First-principles data

When trigonal ordered Mg0.5Zn0.5O in P3m1 (+0.75% biaxial strain in the (0001) plane) is calculated with GLLB-SC, the theoretical VBM–CBM gap is 3.96 eV. When Mg0.5Zn0.5O (alloy) is measured, the band gap is 4.5 eV (film, metastable solid solution). We ran PBE0@PBE on tetragonal GaAl2N3 in I4/mmm (-2.25% biaxial strain in the (100) plane, other dimensions held) and found that its theoretical VBM–CBM gap is 5.08 eV. As measured, GaAl2N3 (alloy, P63mc) has a band gap of 4.87 eV (film, optical transmittance and reflectance). We ran HSE06@PBE on tetragonal PtS in P42/mmc (at 5 GPa) and found that its theoretical VBM–CBM gap is 1.51 eV. In experiments on PtS (P42/mmc) at ambient pressure, the band gap is 0.64 eV (thermal gap). When cubic Y3LuPt4Sb4 in P-43m is calculated with optB88-vdW, the theoretical VBM–CBM gap is 0.29 eV. We ran HSE06@PBE on wurtzite AlN in P63mc (-0.75% uniaxial strain along [11-20]) and found that its theoretical VBM–CBM gap is 5.58 eV. As measured, unstrained AlN (wurtzite, P63mc) has a band gap of 6.28 eV (300 K). When perovskite KTaO3 (-3% uniaxial strain along [001]) is calculated with rVV10, the theoretical VBM–CBM gap is 2.14 eV. Experiment gives unstrained KTaO3 (cubic perovskite, Pm-3m) a band gap of 3.65 eV (77 K, second of two analyses of same data, Faraday effect). We ran SCAN on trigonal ordered Ga0.5Al0.5N in P3m1 and found that its theoretical VBM–CBM gap is 3.33 eV. We ran HSE06@PBE on wurtzite BP (+2% uniaxial strain along [0001]) and found that its theoretical VBM–CBM gap is 1.67 eV. As measured, unstrained BP (F-43m) has a band gap of 2.0 eV (298 K). We ran GW (G0W0@LDA) on oldhamite (CaS) (-0.8% biaxial strain in the (111) plane) and found that its theoretical VBM–CBM gap is 4.05 eV. When unstrained CaS (Fm-3m) is measured, the band gap is 4.41 eV. We ran HSE on KLaTe2 in R-3m and found that its theoretical VBM–CBM gap is 2.22 eV. We ran GW (G0W0@PBE) on rock-salt SrO in Fm-3m and found that its theoretical VBM–CBM gap is 4.93 eV. Experiment gives SrO (Fm-3m) a band gap of 5.8 eV. When trigonal AlBPSb in P3m1 (+2.4% uniaxial strain along [0001], other dimensions held) is calculated with PBE0, the theoretical VBM–CBM gap is 1.87 eV.